Mo2SSeTe2 (space group P3m1, trigonal), point defect Sb_Te (site 2 of 2), doped with 25% antimony; LDA; theoretical ε(lowest unoccupied) − ε(highest occupied): 0.000 eV
ZnMgO2 (space group R-3m, rhombohedral); PBE; theoretical direct band gap: 2.715 eV [experimental value: ZnMgO2 (alloy, P63mc): band gap = 4.5 eV (film)]
HfSi (space group P63/mmc); PET-OMat-S (machine-learned potential); mean atomic volume: 20 Å^3/atom [experimental value: HfSi (Pnma): volume = 16.97 Å³/atom (diffraction)]
BP (space group R-3m); PBEsol; theoretical direct band gap: 2.325 eV [experimental value: BP (F-43m): smallest direct gap = 4.25 eV (film, photo- and electroreflectance)]
PdCaBr6 (space group R-3, rhombohedral), point defect Ir_Pd, site fraction 1/4; HSE06; theoretical ε(lowest unoccupied) − ε(highest occupied): 0.900 eV; total spin moment ms of the cell: 1 Bohr magnetons; largest atomic spin magnetic moment: 0.609 Bohr magnetons
W2NbTiS4Se4 (space group P-6m2, hexagonal), point defect Sb_Se (site 1 of 2), doped with 25% antimony; PBE+D3(BJ); DOS near EF (about ±0.4 eV): 0.549 states/eV per atom
tetragonal calcium tungstate, point defect Nb_W, site fraction 1/4; PBE; lattice parameter a: 5.321 Å; unit cell dimension c: 11.45 Å; average distance from the impurity site to the 4 nearest atoms: 1.874 Å; volume change per atom: -0.426 %
PbSi2Ge3 (space group Imm2, orthorhombic), (010) surface, 18.4 Å thick; PBEsol; average distance from each atom to its closest neighbor: 2.464 Å; separation of the film's two opposite outermost atomic planes: 17.60 Å; shortest interatomic contact: 2.385 Å
ilmenite-type MgSnO3 (space group R-3), (11-20) surface, 10.7 Å film; LDA; theoretical direct band gap: 1.180 eV
Mo3TiN2 (space group Imm2, orthorhombic), (010) surface, 8.4 Å thick; PET-MAD-S 1.6 (machine-learned potential); surface energy per unit area: 2.0 J m-2
Pt4Pd2Ge3 (space group Amm2, orthorhombic); r2SCAN; mean atomic volume: 15 Å^3/atom
NbVB4 (space group Immm); PET-MAD-S 1.6 (machine-learned potential); bulk modulus K: 221 GPa
LaRbCl4 (space group R-3m, rhombohedral), (11-20) surface, 5.1 Å thick; PBE+D3(BJ); VBM depth below vacuum: 6.7 eV
HgCd2Mg2Se5 (space group C2, monoclinic); r2SCAN; electron effective mass m*: 0.15 m₀
ZnIrHfCa (space group F-43m, cubic), (110) surface, 4.7 Å thick; PET-OMat-S (machine-learned potential); surface energy per unit area: 0.5 J m-2
WMoTe4 (space group C2/m, monoclinic); rVV10; lattice parameter a: 29.14 Å; lattice constant b: 3.599 Å; unit cell dimension c: 6.235 Å; density: 8.219 g cm⁻³; average distance from each atom to its closest neighbor: 2.766 Å; lattice parameter β (conventional cell): 102.3 °